HSEsol run on Ta5Ge3 in I4/mcm finished: formation energy per atom = -0.54 eV/atom
PBE+D3 run on B11 TiAu in P4/nmm finished: formation energy per atom = -0.45 eV/atom
HSE06+D3 run on Sr₂CuO₂Br₂ in I4/mmm, no. 139 finished: formation energy per atom = -2.16 eV/atom
revPBE+D3 run on Rb₅Li₆B₁₁O₂₂ in C2, no. 5 finished: formation energy per atom = -2.31 eV/atom
rev-vdW-DF2 run on rhombohedral BiFeO3 in R3c finished: formation energy per atom = -1.36 eV/atom
r2SCANh run on alpha-bismuth oxide in P2₁/c, no. 14 finished: formation energy per atom = -1.24 eV/atom; vs experiment: formation enthalpy -138 kcal/mol (298 K)
BEEF-vdW, with its ensemble's spread run on 3R-zirconium dichloride finished: formation energy per atom = -1.76 eV/atom; vs experiment: ZrCl2 (phase not stated): formation enthalpy -1.734 eV/atom (298.15 K)
OFR2 run on D023 hafnium trialuminide in I4/mmm, no. 139 finished: formation energy per atom = -0.42 eV/atom; vs experiment: formation enthalpy -148 kJ/mol, or -0.3835 eV/atom (powder, 300 K, high-temperature direct drop calorimetry)
DFT-r2SCAN run on rocksalt lithium bromide in Fm3̄m, no. 225 finished: formation energy per atom = -1.74 eV/atom; vs experiment: formation enthalpy -350.2 kJ/mol (298 K, thermochemical tables)
DFT-PBE run on tetragonal CsPb₂Br₅ finished: formation energy per atom = -1.17 eV/atom
DFT (LDA) run on InSb₂Se₄Br in C2/m, no. 12 finished: formation energy per atom = -0.41 eV/atom
r2SCANh run on Ba₆Ge₂₅ clathrate finished: formation energy per atom = -0.31 eV/atom